Simulation summary

Crystal	Space group	Case	Method	Remark	Mean atomic volume [Å³/atom]	experimental value
rhombohedral In₄As₃Sb	R3m, no. 160	-	GFN1-xTB (tight binding)	-	29.7	-
ZrTaSeTe3	P3m1	-0.5% biaxial strain in the (0001) plane	rVV10	-	28.1	-
rhombohedral BaHgS₂	R3̄m, no. 166	-	PET-OMat-S (machine-learned potential)	-	40.2	BaHgS2 (Pmc21): volume 27.86 Å³/atom (296 K, diffraction)
Hf3ZrV4Sn4	Amm2	-	SevenNet-0 (machine-learned potential)	doubtful: it relaxed to a cell whose proportions differ from the given one's by over 8%	20.4	-
CuPt4	I4/m	-0.8% biaxial strain in the (001) plane	PBEsol	-	14.3	-
tetragonal NiPdZn₂As₂	P4̄m2, no. 115	+0.75% strain applied along the [100] axis	PET-OMat-S (machine-learned potential)	-	16.7	-
cubic TiPtSi	F4̄3m, no. 216	-	MACE-MPA-0 (machine-learned potential)	-	17.1	-
Li2LaO6I	R-3	at 8 GPa	PET-OMat-S (machine-learned potential)	-	12.0	-
trigonal CuGaSe₂	P3m1, no. 156	-	r2SCAN	-	22.1	CuGaSe2 (I-42d): volume 21.76 Å³/atom (293 K, diffraction)
AgBiSTe	R3m	-	PET-OMAD-S (machine-learned potential)	-	24.5	-
InGa4AlSb6	P3m1	-	rev-vdW-DF2	-	30.5	-
hexagonal HfB₂	-	-	PET-OMAD-S (machine-learned potential)	-	9.8	volume 9.90 Å³/atom (diffraction)
CsZn2BO3Cl2	R32	-	r2SCAN	-	23.1	-
orthorhombic GaAl₂N₃	Imm2, no. 44	at 5 GPa	PET-OMat-S (machine-learned potential)	-	10.7	-
orthorhombic Mg₃SSeTe	Imm2, no. 44	-	PBEsol	-	27.0	-
Li2Mg2AlGaO6	C2	-	r2SCAN	-	8.6	-